r2SCAN meta-GGA gives S substituting for C (S_C) (next to 2 Mo, 1 V and 3 W) in V2W2MoC3N2 (#8) (doped with 11.1% sulfur) a cell length a of 12.25 angstrom, a cell parameter along the b axis of 2.883 angstrom, a length of lattice vector c of 5.678 angstrom, an average distance from the dopant site to its 6 nearest neighbors of 2.272 angstrom and a change in average atomic volume of 2.867 %.
Measurements on NbAl3 (I4/mmm) find a = 3.845, c = 8.601 Å (diffraction). Measurements on NbAl3 (DO22, I4/mmm) find a density of 4.5 g/cm³ (approximate). DFT (PBEsol) predicts that D022 niobium trialuminide has a cell length a of 3.826 angstrom, a length of lattice vector c of 8.572 angstrom, a ρ of 4.602 g/cm3, an average nearest-neighbor distance of 2.705 angstrom and a shortest interatomic distance d_min of 2.705 angstrom.
r2SCAN meta-GGA gives aluminum monophosphide (#205) a cell length a of 6.708 angstrom.
DFT (PBE) gives ordered Hf0.5Ti0.5Si2 (#38) a cell length a of 3.621 angstrom, a cell parameter along the b axis of 3.619 angstrom, a length of lattice vector c of 14.16 angstrom, a ρ of 6.063 g/cm3, an average nearest-neighbor distance of 2.542 angstrom and a shortest interatomic distance d_min of 2.413 angstrom.
PBE+D3(BJ) gives S substituting for Br (S_Br) in NiBrI (#160) (1 in every 8 substituted) a cell length a of 3.747 angstrom, a length of lattice vector c of 18.19 angstrom, an average distance from the dopant site to its 3 nearest neighbors of 2.304 angstrom and a change in average atomic volume of -2.354 %.
r²SCAN+D3(BJ) gives S substituting for Se (S_Se) (site 1 of 2) in alpha-gold monoselenide (#12) (1 in every 12 substituted) a cell length a of 12.23 angstrom, a cell parameter along the b axis of 3.707 angstrom, a length of lattice vector c of 8.429 angstrom, an average distance from the dopant site to its 3 nearest neighbors of 2.370 angstrom and a change in average atomic volume of -0.707 %.
r2SCAN meta-GGA predicts that Al2NP (#26) has a cell length a of 3.466 angstrom, a cell parameter along the b axis of 6.040 angstrom, a length of lattice vector c of 5.618 angstrom, a ρ of 2.793 g/cm3, an average nearest-neighbor distance of 2.025 angstrom and a mean interatomic distance between phosphorus and its 4 nearest neighbouring atoms of 2.327 angstrom.
DFT (PBE) gives ordered LiMg0.5Cd0.5Ag2 (#12) a cell length a of 8.040 angstrom, a cell parameter along the b axis of 4.645 angstrom, a length of lattice vector c of 8.047 angstrom, a ρ of 6.819 g/cm3, an average nearest-neighbor distance of 2.819 angstrom and a mean interatomic distance between cadmium and its 8 nearest neighbouring atoms of 2.866 angstrom.
DFT (PBE) predicts that Al substituting for Cd (Al_Cd) (site 4 of 4) in Cd4Zn2Se3Te3 (#8) (doped with 25% aluminum) has a cell length a of 16.26 angstrom, a cell parameter along the b axis of 4.518 angstrom, a length of lattice vector c of 10.27 angstrom, an average distance from the dopant site to its 4 nearest neighbors of 2.586 angstrom and a change in average atomic volume of -1.481 %.
DFT (PBEsol) predicts that Mg substituting for Si (Mg_Si) in Ge2SiC (#156) (1 in every 9 substituted) has a cell length a of 3.492 angstrom, a length of lattice vector c of 6.135 angstrom, an average distance from the dopant site to its nearest neighbor of 2.024 angstrom and a change in average atomic volume of -0.645 %.
DFT (PBEsol) gives Au substituting for Ru in hcp Ru (P63/mmc) (4.17% Au) a cell length a of 2.699 angstrom, a length of lattice vector c of 4.266 angstrom, an average distance from the dopant site to its 12 nearest neighbors of 2.708 angstrom and a change in average atomic volume of 0.975 %.
DFT (PBE) gives Ga substituting for Si (Ga_Si) (6-fold site) in ordered Sn0.25Si0.75O2 (#71) (1 in every 12 substituted) a cell length a of 5.725 angstrom, a cell parameter along the b axis of 6.165 angstrom, a length of lattice vector c of 6.361 angstrom, an average distance from the dopant site to its 6 nearest neighbors of 1.977 angstrom and a change in average atomic volume of 1.976 %.
DFT (PBE) gives the thallium gallium aluminum phosphide TlGaAlP3 (#44) a cell length a of 4.015 angstrom, a cell parameter along the b axis of 4.024 angstrom, a length of lattice vector c of 17.18 angstrom, a ρ of 4.713 g/cm3, an average nearest-neighbor distance of 2.433 angstrom and a shortest interatomic distance d_min of 2.392 angstrom.
DFT (PBEsol) predicts that N substituting for O (N_O) (next to 4 Mg and 2 Zn) in ordered Mg0.5Zn0.5O (#123) (1 in every 16 substituted) has a cell length a of 3.020 angstrom, a length of lattice vector c of 4.197 angstrom, an average distance from the dopant site to its 6 nearest neighbors of 2.094 angstrom and a change in average atomic volume of 0.113 %.
In experiments on NbRu2Al (Fm-3m), a = 6.135 Å (diffraction). r2SCAN meta-GGA gives Heusler NbRu2Al a cell length a of 6.155 angstrom.
DFT (PBE) gives C substituting for N (C_N) (site 2 of 2) in β-trisilicon tetranitride (1 in every 16 substituted) a cell length a of 7.723 angstrom, a length of lattice vector c of 2.920 angstrom, an average distance from the dopant site to its 3 nearest neighbors of 1.824 angstrom and a change in average atomic volume of 1.448 %.
DFT (PBE) predicts that Ga5PAs2Sb2 (Imm2) has a cell length a of 4.168 angstrom, a cell parameter along the b axis of 20.88 angstrom, a length of lattice vector c of 5.854 angstrom, a ρ of 5.039 g/cm3, an average nearest-neighbor distance of 2.487 angstrom and a shortest interatomic distance d_min of 2.404 angstrom.
DFT (PBEsol) gives the indium gallium arsenide In2GaAs3 (#119) a cell length a of 4.204 angstrom, a length of lattice vector c of 17.88 angstrom, a ρ of 5.507 g/cm3, an average nearest-neighbor distance of 2.555 angstrom and a shortest interatomic distance d_min of 2.493 angstrom.
DFT (PBE) gives the scandium tantalum carbide ScTaC2 (#166) a cell length a of 3.201 angstrom and a length of lattice vector c of 15.92 angstrom.
Experiment gives Ta3AlC2 (P63/mmc) a = 3.09, c = 19.135 Å (293 K, diffraction). r2SCAN meta-GGA gives Ta3AlC2 MAX phase a cell length a of 3.091 angstrom and a length of lattice vector c of 19.20 angstrom.
DFT (PBE) predicts that Hf substituting for Ti (Hf_Ti) (6-fold site) in ordered Ba0.5Sr0.5TiO3 (#99) (1 in every 6 substituted) has a cell length a of 4.008 angstrom, a length of lattice vector c of 8.165 angstrom, an average distance from the dopant site to its 6 nearest neighbors of 2.084 angstrom and a change in average atomic volume of 2.008 %.
DFT (PBE) gives As substituting for Te (As_Te) in ordered Mg0.5Hg0.5Se0.75Te0.25 (#156) (1 in every 4 substituted) a cell length a of 4.389 angstrom, a length of lattice vector c of 14.40 angstrom, an average distance from the dopant site to its 4 nearest neighbors of 2.590 angstrom and a change in average atomic volume of -1.599 %.
r2SCAN meta-GGA predicts that ordered Hf0.5Zr0.5O2 (#115) has a cell length a of 3.582 angstrom and a length of lattice vector c of 5.200 angstrom.
DFT-LDA gives the tantalum niobium carbide Ta2NbC3 (#164) a cell length a of 3.118 angstrom, a length of lattice vector c of 7.644 angstrom, a ρ of 12.66 g/cm3, an average nearest-neighbor distance of 2.199 angstrom and a shortest interatomic distance d_min of 2.193 angstrom.